First-principles data

With vdW-DF3-opt2, we obtain for cubic barium disilicide (uniaxial [001] strain of +1%) a volume of 25.4 Å3/atom. In experiments on unstrained BaSi2 (P-3m1), the volume is 25.20 Å³/atom (diffraction).
With vdW-DF2, we obtain for WTi5N3 (P3m1) a volume of 13.1 Å3/atom.
Calculations on NaAlBiH (P63mc) with vdW-DF-cx yield a volume of 23.4 Å3/atom.
With PET-OMAD-S (machine-learned potential), we obtain for Ag2GeS3 (Cc) (-0.5% biaxial strain in the (010) plane) a volume of 21.4 Å3/atom. When unstrained Ag2GeS3 (Cmc21) is measured, the volume is 22.06 Å³/atom (diffraction).
With PET-OMat-S (machine-learned potential), we obtain for KAgF2 (P63/mmc) (biaxial ε_∥ = +1.5%, (11-20) plane) a volume of 17.7 Å3/atom.
With HSE06+D3, we obtain for BSe (boron monoselenide) (Fmm2) a volume of 16.6 Å3/atom.
With r2SCAN-L, we obtain for Cd2AsAt (I-42d) a volume of 35.5 Å3/atom.
Calculations on Zr3C2N (I4/mmm) with r²SCAN yield a volume of 12.7 Å3/atom.
With MS2, we obtain for Ca3AsFBr2 (P4/mmm) a volume of 27.6 Å3/atom.
With PET-OMAD-S (machine-learned potential), we obtain for Rb2LiIrI2Br4 (C2/m) a volume of 32.2 Å3/atom.
With PET-OMAD-S (machine-learned potential), we obtain for TiSi3C4 (P3m1) a volume of 11.0 Å3/atom.
Calculations on SrNiSn3 (I4mm) with MS-B86bl yield a volume of 24.6 Å3/atom. Measurements on it find a volume of 24.44 Å³/atom (diffraction).